LiHCO$_{2}$·H$_{2}$O in Amm2, No. 38 by vdW-DF3-opt2 => energy of formation -1.27 eV/atom
Tl$_{2}$Y in P6/mmm, No. 191 by r2SCAN => energy of formation -0.23 eV/atom
AuAgS in Pbcm, No. 57 by r2SCAN+rVV10 => energy of formation -0.08 eV/atom
SmOI in P4/nmm by r2SCAN+rVV10 => energy of formation -3.03 eV/atom
ZrTe$_{2}$ in P6$_{3}$mc, No. 186 by r2SCAN+D4 => energy of formation -1.06 eV/atom; vs measured: ZrTe2 (P-3m1): formation enthalpy = -294.1 kJ/mol, or -1.016 eV/atom (powder, 298.15 K, fluorine combustion calorimetry)
RbIBr2 in R-3m by r2SCAN+rVV10 => energy of formation -1.05 eV/atom
Ba2PtH6 in Fm-3m by r2SCAN => energy of formation -0.56 eV/atom
AgAlP2S6 in C2 by rev-vdW-DF2 => energy of formation -0.47 eV/atom